Computed values

Crystal  Symmetry  Case  Functional  Volume [Å3/atom]  experiment
In$_{3}$BP$_{2}$Sb$_{2}$  No. 8  -  DFT-PBEsol  25.2  -
Sr2MnZnO2S2  Cm  -  DFT-HSE06  19.7  -
Hg2Zn2Se3Te  P-4m2  -  Stillinger-Weber (force field)  26.5  -
Ti$_{2}$PdPtZn$_{2}$In$_{2}$  No. 115  -  HISS  16.3  -
KHS  No. 11  +1.2% (001) biaxial strain  DFT-r2SCAN  23.6  -
SrZn$_{2}$F$_{6}$  No. 12  -1.2% (001) biaxial strain  vdW-DF-cx  14.5  -
W2CuPd3  Pmm2  -  DFT-PBEsol  14.2  -
GaAlB$_{2}$N$_{4}$  No. 160  at 9 GPa  PET-OMAD-S (machine-learned potential)  8.1  -
La$_{2}$Ag$_{3}$NiAl$_{2}$  No. 156  -  PET-OMat-S (machine-learned potential)  22.0  -
Rb2H2Te  C2/c  -0.8% biaxial strain in the (100) plane  mBEEF  31.9  -
PbB$_{2}$SnO$_{6}$  No. 148  +1% [0001] uniaxial strain  DFT-r2SCAN  12.2  -
TiMoGe2Si2  Amm2  +1% uniaxial strain along [001]  DFT-r2SCAN  14.6  -
AgGa$_{3}$As$_{2}$Se$_{2}$  No. 115  +1.2% (110) biaxial strain  CAM-B3LYP  24.4  -
GeO2  Pna21  +1% uniaxial strain along [100]  SevenNet-0 (machine-learned potential)  16.4  unstrained GeO2 (P42/mnm): volume 9.20 Å³/atom (diffraction)
Ti$_{4}$RhAu  No. 123  -  DFT-PBEsol  15.7  -
Rb2LiRhBr6  P-3m1  -  DFT-PBEsol  29.3  -
ScZr$_{5}$  No. 189  -  DFT-r2SCAN  23.6  -
Cu$_{3}$As  No. 221  -  PET-MAD-S 1.6 (machine-learned potential)  23.0  Cu3As (P-3c1): volume 13.48 Å³/atom (diffraction)
TaZnAl  No. 129  -  DFT-PBEsol  16.2  -
PtPdSe$_{4}$  No. 14  +4.5% (001) biaxial strain  rVV10  22.5  -
Zr3TiCo4Si4  I4mm  -  DFT-PBEsol  14.3  -
Zr$_{3}$Ti$_{2}$NbN$_{6}$  No. 12  -  SevenNet-0 (machine-learned potential)  11.3  -
SrMg$_{2}$AsBi  No. 156  -  DFT-PBEsol  27.9  -
NaGaPbO$_{4}$  No. 82  -  MACE-MPA-0 (machine-learned potential)  17.6  -